| Crystal | Space group | Case | Theory | Remark | Result | expt. |
|---|---|---|---|---|---|---|
| Mg2Ru2Sn | P4/mbm | (100) surface, 13.2 Å film | r2SCAN | - | mean nearest-neighbor separation 2.582 angstrom; extent of the slab's atomic coordinates along the surface normal 11.76 angstrom; closest atom–atom distance 2.339 angstrom | - |
| CsNbP2O8 | C2/m | neutral P interstitial, 36-atom cell | DD-PBE0 | - | calculated widest band gap in the vicinity of the Fermi level 2.920 eV; calculated E_LUMO − E_HOMO 2.010 eV; total spin moment per cell 1 μ_B; maximum spin magnetic moment on a single atom 0.515 μ_B | - |
| HfZr₃VN₅ (110) surface | I4mm | slab thickness = 9.0 Å | PBEsol | not the ground state | surface energy per unit area 1.48 J/m2 | - |
| IrRh₂NiAl₄ (101̄0) surface | R3̄m | slab thickness = 6.0 Å | HISS | doubtful: it includes the strain energy of another functional's geometry | surface energy per unit area 2.23 J/m2 | - |
| Ni₅O₈ (100) surface | C2/m | slab thickness = 4.5 Å | HSE06 | not the ground state | mean nearest-neighbor separation 1.832 angstrom; extent of the slab's atomic coordinates along the surface normal 3.108 angstrom; closest atom–atom distance 1.825 angstrom | - |
| CaCl2-type PtO₂ | - | - | BLYP | - | calculated VBM–CBM gap 0.57 eV | PtO2 (P-3m1): band gap 1.3 eV (film, optical) |
| CdSbI | P2₁/m | two-dimensional structure, 1 layer thick | rVV10 | doubtful: the gap is so narrow that the bands may be inverted | hole effective mass m_h* harmonically averaged over directions 0.165 m0 | - |
| In₄GaAlN₆ | R3 | Pb replacing In (site 2 of 2), 1 out of 8 | PBEsol | - | substitution energy 1.83 eV | - |
| FeCoNi | Imm2 | Pt replacing Ni, 1 out of 9 | PBEsol | - | unit-cell parameter a 2.462 angstrom; unit-cell parameter b 3.536 angstrom; cell length c 7.513 angstrom; average bond length at the dopant site (12 nearest neighbors) 2.533 angstrom; relative change in volume per atom 1.998 % | - |
| CdZn2S3 | R3m | neutral S vacancy (next to 1 Cd and 3 Zn), 24-atom cell, from the pure elements | LDA | doubtful: it includes the strain energy of another functional's geometry | E_f 4.55 eV | - |
| Ta₃NbSe₈ | P3̄m1 | - | BEEF-vdW | - | volume 23.7 Å3/atom | - |
| WRh₃ | Pm3̄m | - | PET-OMAD-S (machine-learned potential) | - | B_0 295 GPa | - |
| Ti5Fe4Ga | P4/mmm | neutral Ti vacancy (site 3 of 3), 40-atom cell | PBEsol | - | average outward movement of the atoms coordinating the defect site -0.076 angstrom; maximum atomic displacement in the host lattice 0.185 angstrom | - |
| vacancy-ordered double perovskite Rb₂ZrCl₆ (111) surface | - | slab thickness = 5.8 Å | PBEsol | - | EA 3.25 eV | - |
| HfTiGaC | P3̄m1 | B replacing C (next to 6 Ti), 1 out of 8 | PBEsol | - | substitution energy 1.27 eV | - |
| MnFeCoNi (100) surface | I4̄m2 | slab thickness = 3.5 Å | HSEsol | - | net magnetic moment μ 2.50 μ_B/atom | - |
| β-cristobalite SiO₂ | I4̄2d | neutral Si vacancy defect, 24-atom host supercell | r2SCAN | - | calculated widest band gap in the vicinity of the Fermi level 4.050 eV; calculated E_LUMO − E_HOMO 1.421 eV | undoped SiO2 (amorphous): band gap 8.9 eV (approximate) |
| RbMgSbBr6 | P312 | (11-20) surface, 14.1 Å film | PET-OMat-S (machine-learned potential) | - | surface energy per unit area 0.11 J/m2 | - |
| CdHg₂SSe₂ (100) surface | Cmc2₁ | slab thickness = 6.4 Å | HISS | - | EA 4.04 eV | - |
| L12 Pt₃Sn (311) surface | Pm3̄m | slab thickness = 7.2 Å | PBEsol | - | surface energy per unit area 1.78 J/m2 | - |
| monoclinic La₂CoMnO₆ (010) surface | - | slab thickness = 10.8 Å | PBEsol | - | surface energy per unit area 1.20 J/m2 | - |
| IrCo₃Ag₃Cu | P4̄m2 | neutral Co-on-Ag antisite defect (next to 4 Ag, 4 Co and 4 Ir), 32-atom host supercell | PBEsol | - | density of states within about 0.4 eV of the Fermi energy 1.082 states/eV per atom; spin polarization P close to the Fermi level -63.35 %; total spin moment per cell 26.22 μ_B; maximum spin magnetic moment on a single atom 1.839 μ_B | - |
| Ge | R3̄m | - | LDA | doubtful: the k-mesh, or the interpolation on it, may be too coarse | density of states within about 0.4 eV of the Fermi energy 0.556 states/eV per atom | - |
| PtNi₆Zn₂ (100) surface | C2/m | slab thickness = 15.1 Å | HISS | doubtful: it includes the strain energy of another functional's geometry | surface energy per unit area 0.59 J/m2 | - |
| Nb2WMo4 | Fmm2 | (100) surface, 6.3 Å film | HISS | - | density of states within about 0.2 eV of the Fermi energy 0.735 states/eV per atom | - |
| NaLiV2S4 | P-3m1 | - | HSE06 | - | calculated VBM–CBM gap 0.87 eV | - |
| Hf₆PdGa₂ | P6̄2m | neutral Ar interstitial, supercell size: 27 atoms, reference: pure elements | BLYP | doubtful: it includes the strain energy of another functional's geometry | E_f 7.41 eV | - |
| V₄AuAsN₂ | P6̄m2 | - | r2SCAN | - | calculated VBM–CBM gap 0.00 eV | - |
| Co₃Ni₂Cu₅ | P3m1 | Pd replacing Cu (site 2 of 5), dopant: Pd, 20% | optB88-vdW | - | density of states within about 0.4 eV of the Fermi energy 0.798 states/eV per atom; spin polarization P close to the Fermi level -52.99 %; total spin moment per cell 6.137 μ_B; maximum spin magnetic moment on a single atom 1.688 μ_B | - |
| In7GaAs6Sb2 | Pm | neutral O interstitial, 32-atom cell, from the pure elements | LDA | doubtful: it includes the strain energy of another functional's geometry | E_f -1.61 eV | - |
| Sc₃RuAl₃Sn₂ | P6̄2m | Lu replacing Sc, 1 out of 9 | HSE06 | - | substitution energy 0.01 eV | - |
| BaCaAuO2Cl | P2/m | - | HSE06 | - | θ_D^el 221.4 K | - |